Compound & Symmetry & Case & Method & Remark & Result & lab value \\
\hline
MgCu2-type ScNi$_2$ & - & - & DFT (PBE) & - & DOS near E$_F$ (about ±0.2 eV) 0.766 states/eV per atom & - \\
MnCoF4 & Cmm2 & -0.8% uniaxial strain along [010] & DFT (PBE) & doubtful & hole eff. mass (directional harmonic avg.) 5.911 m0 & - \\
Pb2Pd3Ga & R-3m & - & AM05 & - & DOS near E$_F$ (about ±0.2 eV) 0.576 states/eV per atom & - \\
AgCrSe$_2$ & R3m & -3% biaxial strain in the (11-20) plane & DFT (PBE) & - & (11$\bar{2}$0) out-of-plane strain 3.190 % & - \\
Te & Pm$\bar{3}$m & - & r2SCAN meta-GGA & - & V/N 32 Å³ per atom & Te (P3121): volume 33.99 Å³/atom (diffraction) \\
Li$_{16}$Ta$_2$N$_8$O & R$\bar{3}$ & - & DFT (PBE) & - & V/N 10 Å³ per atom & - \\
AgAlTe$_2$ & P$\bar{3}$m1 & +1.5% biaxial strain in the (0001) plane & rSCAN & - & computed E$_g$ 0.0 eV & unstrained AgAlTe2 (I-42d): band gap 2.27 eV \\
SnGeO4 & P-421m & - & HSE06 hybrid DFT & - & computed E$_g$ (direct) 2.456 eV & - \\
NaAu$_4$Bi$_2$ & R$\bar{3}$m & - & SCAN & doubtful: it includes the strain energy of another functional's geometry & enthalpy of formation 0.0 eV atom⁻¹ & - \\
KGaGeO$_4$ & P6$_3$ & on the lattice of KGaSiO4 & DFT (PBEsol) & without LO-TO splitting & highest phonon wavenumber at q = 0 (without LO–TO splitting) 1001 1/cm & - \\
Ga$_2$Al$_3$P$_4$As & R3m & - & PET-OMAD-S (machine-learned potential) & - & lowest zone-center optical phonon frequency (negative if imaginary) 52.08 1/cm & - \\
InGaAlAs3 & Cm & - & MACE-MPA-0 (machine-learned potential) & - & lowest zone-center optical phonon frequency (negative if imaginary) 63.71 1/cm & - \\
Hf$_2$TiSiO$_8$ & I$\bar{4}$m2 & - & DFT (PBEsol) & - & V/N 11 Å³ per atom & - \\
AlN & - & +3% uniaxial strain along [11-20] & PET-MAD-S 1.6 (machine-learned potential) & - & V/N 11 Å³ per atom & unstrained AlN (P63mc): volume 10.43 Å³/atom (diffraction) \\
Ni & Fm-3m & -0.75% biaxial strain in the (111) plane & MEAM (force field) & - & E$_{strained}$ − E$_{unstrained}$ 1.630 meV atom⁻¹; mean biaxial stress (tension positive) -3.250 GPa & - \\
HfS$_3$ & P2$_1$/m & +4.5% biaxial strain in the (001) plane, other dimensions held & SevenNet-l3i5+D3(BJ) (machine-learned potential) & - & E$_{strained}$ − E$_{unstrained}$ 25.39 meV atom⁻¹; mean biaxial stress (tension positive) 4.238 GPa & - \\